Computed values

Calculations on Ca2WInO6 (space group Fm-3m) (under 6 GPa) with PBEsol yield a volume of 12.6 Å^3/atom.
With PET-OMAD-S (machine-learned potential), we obtain for Ca2NiN2 (space group C2/m) (+1% uniaxial strain along [010]) a volume of 14.8 Å^3/atom. In experiments on unstrained Ca2NiN2 (I4/mmm), the volume is 15.56 Å³/atom (297 K, diffraction).
Calculations on LiGaSnSe4 (space group I-4) with MACE-MPA-0 (machine-learned potential) yield a volume of 27.4 Å^3/atom.
Calculations on BaSr3Zr4O12 (space group P-42m) (-0.5% biaxial strain in the (001) plane) with rigid-ion Morse (force field) yield a volume of 14.2 Å^3/atom.
With rMS-RPBEl, we obtain for V2Ni (space group I4/mmm) a volume of 12.5 Å^3/atom.
Calculations on PdNi2Cd (space group P4/mmm) with PBEsol yield a volume of 13.5 Å^3/atom.
With PBEsol, we obtain for PtAu5 (space group P2/m) a volume of 16.9 Å^3/atom.
With MACE-MPA-0 (machine-learned potential), we obtain for Pb4Te3Se (space group Pm-3m) a volume of 34.3 Å^3/atom.
Calculations on Mg4ZnCdO6 (space group C2) with r2SCAN yield a volume of 10.1 Å^3/atom.
With PET-OMAD-S (machine-learned potential), we obtain for Sr2Bi2O2Se3 (space group C2/m) (at 6 GPa) a volume of 21.5 Å^3/atom. Experimentally, Sr2Bi2O2Se3 (P21/c) at ambient pressure has a volume of 24.33 Å³/atom (295 K, diffraction).
Calculations on C4H5N3O2 (space group P1) (at 2 GPa) with PET-MAD-S 1.6+D3(BJ) (machine-learned potential) yield a volume of 8.4 Å^3/atom. In experiments on C4H5N3O2 (P1) at ambient pressure, the volume is 9.69 Å³/atom (105 K, diffraction).
Calculations on layered lithium chromite (ε_[0001] = +0.8%, uniaxial) with rigid-ion Morse (force field) (remark: not the ground state) yield a volume of 8.8 Å^3/atom. When unstrained LiCrO2 (R-3m) is measured, the volume is 8.76 Å³/atom (diffraction).
With PBEsol, we obtain for In7AlAs2Sb6 (space group Pm) a volume of 32.2 Å^3/atom.
With r2SCAN, we obtain for FeCo4Pd (space group P6/mmm) a volume of 11.9 Å^3/atom.
Calculations on BeCdZnSe3 (space group Imm2) (ε_[010] = -3.6%, uniaxial) with HSE06 yield a volume of 22.3 Å^3/atom.
Calculations on Ni5GaP (space group P4/mmm) (biaxially strained by +0.8% in the (100) plane) with PET-OMat-S (machine-learned potential) yield a volume of 11.7 Å^3/atom.
With MACE-MPA-0 (machine-learned potential), we obtain for Co3Pt2Cu (space group C2/m) (biaxially strained by -2.25% in the (001) plane) a volume of 12.7 Å^3/atom.
Calculations on Ba2PtCu (space group R3m) (biaxially strained by -2.25% in the (0001) plane) with HSE06 yield a volume of 36.5 Å^3/atom.
Calculations on CaMg5As4 (space group P-3m1) (biaxially strained by -1% in the (0001) plane) with r2SCAN yield a volume of 21.9 Å^3/atom.
Calculations on SnPSe (space group Pnna) with rev-vdW-DF2 yield a volume of 27.4 Å^3/atom.
Calculations on V5CrFe4 (space group P4/mmm) with r2SCAN (remark: doubtful) yield a volume of 12.8 Å^3/atom.
With PBEsol, we obtain for FeGaAl (space group I4mm) (under 6 GPa) a volume of 12.1 Å^3/atom.
With PBEsol, we obtain for Bi2LaInO6 (space group R3) a volume of 15.6 Å^3/atom.
Calculations on PtPd2Te3Se3 (space group R3) with r2SCAN+rVV10 yield a volume of 22.3 Å^3/atom.
With PBEsol, we obtain for Ru4Cu5Al3 (space group P3m1) a volume of 12.7 Å^3/atom.
With HSE06, we obtain for LaAu2SbAs (space group P4/nmm) a volume of 23.5 Å^3/atom.
With rev-vdW-DF2, we obtain for SnC2N2Se2 (space group P-1) (under 1 GPa) a volume of 19.9 Å^3/atom.
Calculations on Sc4InSeS2 (space group P2/m) with SevenNet-l3i5 (machine-learned potential) yield a volume of 20.3 Å^3/atom.
With PBEsol, we obtain for CeCoGeH (space group P4/nmm) (biaxially strained by -0.8% in the (110) plane) a volume of 13.9 Å^3/atom. As measured, unstrained CeCoGeH (P4/nmm) has a volume of 15.78 Å³/atom (diffraction).
Calculations on Mg7In (space group P-6m2) with LDA yield a volume of 21.6 Å^3/atom.
Calculations on CoFe3Ni4 (space group P4/mmm) with PET-OMat-S (machine-learned potential) yield a volume of 11.1 Å^3/atom.
With MEAM (force field), we obtain for Ti (titanium) (space group P6/mmm) (ε_[0001] = +0.5%, uniaxial) a volume of 17.5 Å^3/atom. As measured, unstrained Ti (P63/mmc) has a volume of 17.66 Å³/atom (diffraction).